Simulation summary

r2SCAN predicts that monoclinic Hg$_{3}$PClI$_{2}$ (space group Pm) has a m$_{e}$* of 0.16 m₀.

PBEsol gives orthorhombic Fe$_{2}$RuIrSr$_{2}$Ge$_{4}$ (space group C222) a formation energy of -0.43 eV/atom.

PBEsol predicts that monoclinic ZnMg$_{5}$SSe$_{2}$Te$_{3}$ (space group Pm) has an aggregate compressional wave velocity V$_{P}$ of 4.078 km/s, a polycrystalline transverse sound velocity of 1.962 km/s and a Debye temperature derived from elastic moduli of 216.4 K.

PBEsol predicts that monoclinic Ga$_{5}$As$_{4}$Sb (space group Cm) (remark: without LO-TO splitting) has a highest-frequency Γ mode without LO–TO splitting of 260 1/cm.

Stillinger-Weber (force field) predicts that wurtzite zinc sulfide (shear strain of +2.25% between the [1$\bar{1}$00] and [0001] directions) has a wavenumber of the lowest-lying optical phonon at the Brillouin zone centre (negative if imaginary) of 86.42 1/cm.

v2-sregTM predicts that HfPd5 (space group Cmmm) has a DOS within ~0.2 eV of E$_{F}$ of 0.397 states/eV per atom.

HSE06 predicts that monoclinic MgCa$_{5}$SSe$_{5}$ (space group Cm) has a calculated electronic band gap of 3.16 eV.

HSE06+D3(BJ) predicts that orthorhombic copper germanate (uniaxially strained by -1.5% along [010], zero transverse strain) (remark: not the ground state) has a calculated electronic band gap of 3.41 eV. As measured, unstrained CuGeO3 (Pmma) has an optical gap of 3.5 eV (roughly, at an unstated temperature, from the absorption edge).

r2SCAN predicts that monoclinic PbHfSr$_{4}$O$_{8}$ (space group P2/m) has a calculated direct band gap of 2.442 eV.

vdW-DF predicts that hexagonal ZnRhSr (space group P$\bar{6}$m2) has a DOS within ~0.2 eV of E$_{F}$ of 0.364 states/eV per atom and an average v$_{F}$ of 6.661 10⁵ m/s.

rSCAN predicts that cubic AlIrHfMg (space group F$\bar{4}$3m) has a formation energy of -0.70 eV/atom.

WC+SOC predicts that tetragonal Al$_{6}$Pt$_{4}$NbTa (space group I4/mmm) has a DOS within ~0.4 eV of E$_{F}$ of 0.347 states/eV per atom.

OFR2 gives tetragonal In$_{2}$Cu$_{4}$TiMg (space group P4/mmm) a formation energy of -0.12 eV/atom.

vdW-DF-cx gives tetragonal Ga$_{3}$PAs$_{2}$ (space group I$\bar{4}$m2) (biaxially strained by +2.4% in the (001) plane) a strain-induced change in total energy of 8.998 meV atom⁻¹ and a mean in-plane normal stress in the tension-positive convention of 2.569 GPa.

r2SCAN gives Ta3AlC2 (space group P63/mmc) (+1.5% uniaxial strain along [0001], other dimensions held) a DOS within ~0.4 eV of E$_{F}$ of 0.168 states/eV per atom, a strain-induced change in total energy of 3.587 meV atom⁻¹ and a uniaxial stress (tension positive) of 5.799 GPa.

HSE06 gives cubic AlIn$_{3}$N$_{4}$ (space group P$\bar{4}$3m) a calculated direct band gap of 1.561 eV.

PBEsol predicts that orthorhombic Nb$_{6}$TiHf (space group Cmmm) has a volume of 17.8 Å3/atom.

PBEsol gives NaO3 (space group P21) (-0.5% uniaxial strain along [001]) a DOS within ~0.2 eV of E$_{F}$ of 1.153 states/eV per atom.

HSE06 predicts that trigonal BaSbAsO$_{6}$ (space group P312) (at 16 GPa) (remark: without LO-TO splitting) has a highest-frequency Γ mode without LO–TO splitting of 785 1/cm.

HSE06 predicts that rhombohedral NiPtTi$_{2}$Ge$_{2}$ (space group R3m) has a wavenumber of the lowest-lying optical phonon at the Brillouin zone centre (negative if imaginary) of 113.4 1/cm.

mBEEF gives AgNi2Ga (space group P4/mmm) (remark: doubtful) an average v$_{F}$ of 3.281 10⁵ m/s.

r2SCAN gives trigonal IrCdRbCl$_{6}$ (space group P312) a formation energy of -1.30 eV/atom.

vdW-DF3-opt1 gives orthorhombic AgK$_{2}$Sb (space group Cmcm) (uniaxially strained by -2.25% along [100], zero transverse strain) a strain-induced change in total energy of 2.518 meV atom⁻¹ and a uniaxial stress (tension positive) of -1.038 GPa.

PBEsol gives Pd6GeSi2 (space group P-62m) a DOS within ~0.2 eV of E$_{F}$ of 0.198 states/eV per atom, an arithmetic mean of the Voigt and Reuss shear moduli of 47.58 GPa, a Hill Young's modulus E$_{H}$ of 131.9 GPa, an elastic stiffness coefficient c$_{11}$ of 250.6 GPa, an elastic stiffness coefficient c$_{12}$ of 175.6 GPa and an elastic stiffness coefficient c$_{13}$ of 180.7 GPa.

LDA predicts that monoclinic GaAg$_{3}$La$_{2}$ (space group Cm) has a DOS within ~0.2 eV of E$_{F}$ of 0.744 states/eV per atom.

r2SCAN gives monoclinic CsBr$_{2}$ (space group C2/m) a mean distance between the cesium site and the 9 closest atoms of 3.808 Å.

HSE06 predicts that rhombohedral Pb$_{2}$AsI (space group R3m) (at the lattice parameters of Ca$_{2}$AsI) has a calculated electronic band gap of 0.00 eV.

r2SCAN predicts that tetragonal CaCsP (space group P4/nmm) (at 8 GPa) has a wavenumber of the lowest-lying optical phonon at the Brillouin zone centre (negative if imaginary) of 69.05 1/cm, an average ε$_{∞}$ of 5.777 and a long-wavelength index of refraction (isotropic average) of 2.404.

PBEsol gives rhombohedral NaSnCl$_{3}$ (sodium tin trichloride) (space group R3c) a directionally averaged hole effective mass (harmonic mean) of 0.961 m₀, an arithmetic mean of the Voigt and Reuss shear moduli of 4.19 GPa, a Hill Young's modulus E$_{H}$ of 11.47 GPa, an elastic stiffness coefficient c$_{11}$ of 21.54 GPa, an elastic stiffness coefficient c$_{12}$ of 15.38 GPa and an elastic stiffness coefficient c$_{13}$ of 10.70 GPa.

HSE06 gives triclinic ZnMgSi$_{2}$Sb$_{3}$P (space group P1) ([001] axis strained uniaxially by -0.8%) a calculated electronic band gap of 1.23 eV.

r2SCAN predicts that monoclinic ScAsO$_{4}$ (scandium arsenate) (space group P2$_{1}$/c) has a polycrystalline transverse sound velocity of 4.974 km/s and a Debye temperature derived from elastic moduli of 753.3 K.

r2SCAN gives cubic RhNb$_{3}$ (space group Pm$\bar{3}$n) (uniaxially strained by +1% along [110], zero transverse strain) a wavenumber of the lowest-lying optical phonon at the Brillouin zone centre (negative if imaginary) of 106.5 1/cm.